Benchmark for weberite Ca2Sb2O7

Thermal expansion at 300 K
- measured: 9.07 10⁻⁶/K (298 to 1273 K, in situ high-temperature powder X-ray diffraction)
- calculated, r²SCAN, quasi-harmonic to first order: 7.52 10⁻⁶/K
- calculated, r²SCAN: 7.9 10⁻⁶/K

Band gap
- measured: 4.02 eV
- measured: 3.6 eV (powder)
- calculated, r²SCAN+U: 2.73 eV
- calculated, TPSSh: 3.17 eV
- calculated, HSE: 3.78 eV
- calculated, GGA-PBEsol: 1.90 eV
- calculated, r²SCAN+rVV10: 2.77 eV
- calculated, an optimally tuned hybrid with spin-orbit coupling: 4.91 eV
- calculated, SOGGA11: 2.31 eV
- calculated, DD-r²SCANH with spin-orbit coupling: 5.17 eV
- calculated, r²SCAN: 2.73 eV
- calculated, G₀W₀@r²SCAN: 4.56 eV
- calculated, GW (G₀W₀@r²SCAN): 4.56 eV
- calculated, G0W0 with spin-orbit coupling: 4.57 eV

Bulk modulus
- measured: 154.6 GPa (295 K, high-pressure X-ray diffraction to 9.23 GPa)
- calculated, r²SCAN+rVV10: 160 GPa
- calculated, r²SCAN: 156 GPa
- calculated, r²SCAN+U: 156 GPa